HSE06+D3(BJ) run on C9H8INO2S [No. 2], pressure: 6 GPa (remark: doubtful: the cell isn't fully relaxed) finished: atomic volume = 9.4 Å³/atom; vs experiment: C9H8INO2S (P-1) at ambient pressure: volume 12.69 Å³/atom (298 K, diffraction)
DFT-PBEsol run on alpha-cristobalite silica [No. 92], +3% [001]/[110] shear strain finished: theoretical band gap E_g = 5.52 eV; vs experiment: unstrained SiO2 (quartz, P3121): band gap 9.0 eV (approximate)
DFT-PBEsol run on TaZn8 intermetallic [No. 139], in the unit cell of TaAu8 finished: density of states within about 0.2 eV of the Fermi energy = 0.353 states/eV per atom
MACE-MPA-0 (machine-learned potential) run on FeGa4Al intermetallic [No. 140], +3% axial strain in the [110] direction finished: atomic volume = 15.7 Å³/atom
r2SCAN+D3(BJ) run on hafnium tin selenide Hf2SnSe6 [No. 162] finished: B_0 = 32 GPa
PBEsol+D3(BJ) run on lithium cadmium gallium sulfide LiCd2GaS4 [No. 82], under biaxial strain of +4.5% in the (001) plane finished: directionally averaged hole effective mass (harmonic mean) = 0.464 m0
DFT-HSE06 run on PdNa2F3Cl [No. 38] finished: theoretical band gap E_g = 2.43 eV
DFT-PBEsol run on W2RuCo [P4/mmm] (remark: without LO-TO splitting) finished: highest optical phonon frequency at Γ = 238 cm⁻¹